First-principles data

Calculations on the W-Ru-Os compound WRuOs in Ama2 with r²SCAN yield a volume of 14.5 Å³ per atom.
Calculations on CaAs2O6 in P-31m with r²SCAN yield a bulk modulus of 133 GPa.
With r²SCAN, we obtain for MgBeS2 in P41212 an electronic permittivity by r2SCAN of 4.23.
Calculations on Zn4SnS6 in C222 with r²SCAN yield a magnetic moment of 0.00 μB per atom.
With Boltzmann equation in r2SCAN+U, we obtain for cupric molybdate in C2/m a mean width of the phonons, as a share of their frequency, in r2SCAN+U at 300 K of 8.0 %.
With the Bethe-Salpeter equation (on r2SCAN's bands), we obtain for AlGaCa2Li2N4 in P2_1 a binding energy of the lowest singlet exciton by the Bethe-Salpeter equation of 0.292 eV, a separation of the lowest singlet from the first that isn't dark of 0.000 meV and a height of the lowest singlet exciton above the lowest triplet of 24.4 meV.
With r²SCAN, we obtain for the (110) surface plane of Co2NiB (cobalt nickel boride) in Pnma a work function of 4.92 eV.
Calculations on Pd5Cu5B2 in F-43m with r2SCAN, from the optical spectrum yield a plasma energy of the free electrons of 3.15 eV.
With r²SCAN, we obtain for vanadium disilicide in F222 a volume of 12.5 Å³ per atom. In the lab, VSi2 (P6422) shows a volume of 12.82 Å³/atom (diffraction).
With r2SCAN+rVV10, we obtain for WTiZnLiO6 in P-1 a density of 6.47 g/cm³, an energy above competing phases of 43 meV/atom and a cohesive energy of 5.87 eV/atom.
With r²SCAN, we obtain for RbNi2P2 (rubidium nickel phosphide) in C2/m a bulk modulus of 52 GPa.
With an optimally tuned hybrid (PBE-based), we obtain for CaZnO2 (calcium zinc oxide) in R-3m a tuned share of exact exchange at short range of 28.0 % and a spread of the Wannier function that it's tuned on of 1.21 Å².